{"formula": "wittichenite (BiCu₃S₃)", "xc": "OFR2", "remark": "without LO-TO splitting", "highest zone-center phonon [cm-1]": 353, "experiment": "BiCu3S3 (P212121): highest zone-centre phonon = 331 cm⁻¹ (film, Raman)"}
{"formula": "wurtzite CdS", "sg": "P6₃mc, #186", "xc": "MS2", "remark": "without LO-TO splitting", "highest zone-center phonon [cm-1]": 296, "experiment": "CdS (F-43m): highest zone-centre phonon = 246 cm⁻¹ (film, 4.1 nm, 100 K, in situ resonant Raman)"}
{"formula": "rock-salt SnTe", "xc": "PBEsol, harmonic, on the crystal relaxed again in that", "remark": "without LO-TO splitting", "highest zone-center phonon [cm-1]": 34, "experiment": "zone-centre TO phonon = 3.2 meV (rock salt, 4 K)"}
{"formula": "B1 SrSe", "xc": "PET-OMat, harmonic, on a structure that the potential relaxed and DFT didn't", "remark": "without LO-TO splitting", "highest zone-center phonon [cm-1]": 127, "experiment": "zone-centre TO phonon = 141 cm⁻¹"}